First-principles data

compound, space group, case, theory, remark, result, measured
Sc5In2N7, C2/m, -, PBEsol, -, lattice parameter a 13.94 Å; unit-cell edge length b 3.207 Å; lattice constant c 7.788 Å; volumetric mass density 5.678 g/cc; mean distance to the closest neighbouring atom 2.228 Å; interaxial angle β in the conventional cell 111.9 degrees, -
gamma-HMnO2, -, shear strain of +2.25% between the [100] and [010] directions, r2SCAN, -, effective mass of electrons 1.55 mₑ, -
tetragonal BTO, P4mm, -1% biaxial strain parallel to (001), PBEsol, -, cell volume per atom 13 A^3/atom, "unstrained BaTiO3 (P4mm): volume 12.81 Å³/atom (298 K, diffraction)"
NaLaTi2O6, P4/mmm, -, WC, doubtful, harmonic average of the effective mass of holes over crystal directions 1.232 mₑ, -